crystal	symmetry	theory	volume [Å³/atom]	experiment
AuCu3-type ThSn3	#221	r²SCAN	26.7	volume 26.31 Å³/atom (diffraction)
InSiSe3	#12	r2SCAN+rVV10	32.9	-